DFT results

Within PBEsol+D3, chalcopyrite In₀.₅Ga₀.₅P (space group I4̄2d) is found to have a computed bandgap of 1.14 eV. In experiments on In0.5Ga0.5P (alloy, F-43m), the band gap is 1.98 eV. Within PBE, Te (space group Pm-3m) (-1.2% biaxial strain in the (001) plane) is found to have a computed bandgap of 0.00 eV. When unstrained Te (P3121) is measured, the band gap is 0.33 eV. Within PBE, ordered Si₀.₅Ge₀.₅ (space group P3m1) is found to have a computed bandgap of 0.47 eV. When Si0.5Ge0.5 (alloy, amorphous) is measured, the optical gap is 1.43 eV (film, hydrogenated a-Si,Ge:H, about 50 at.% Ge, magnetron sputtered, Tauc plot). ordered MoS₁.₅Se₀.₅ (space group P3m1) (+1.5% (0001) biaxial strain) was studied in PBE+D3(BJ), where its computed bandgap equals 0.53 eV. Measurements on MoS1.5Se0.5 (alloy, P63/mmc) find an optical gap of 1.79 eV (1 layer, photoluminescence). Within r2SCANh, AlIn3As4 (space group P-43m) (on the lattice of AlIn3P4) is found to have a computed bandgap of 1.74 eV. Within PBEsol, PrCuAl3 (space group I4mm) (+0.75% shear strain between [110] and [001]) is found to have a computed bandgap of 0.00 eV. ordered Hf₀.₂₅Zr₀.₇₅O₂ (space group Pmm2) (shear strain of +2.25% between the [100] and [010] directions) was studied in HSE06@PBE, where its computed bandgap equals 6.11 eV. Cu2H2OS (space group Pm) (-2.4% uniaxial strain along [010]) was studied in HSE06, where its computed bandgap equals 1.40 eV. Within PBE, ZnPbTe₂ (space group P4̄m2) is found to have a computed bandgap of 0.36 eV. Within r²SCAN, Cs2NaCoF6 (space group Fm-3m) (-1.5% uniaxial strain along [111]) is found to have a computed bandgap of 0.00 eV. ZrSi₃C₄ (space group Pmm2) was studied in vdW-DF, where its computed bandgap equals 0.00 eV. Within PBEsol, YScTi2O7 (space group C2) (+2% uniaxial strain along [100], other dimensions held) is found to have a computed bandgap of 3.74 eV.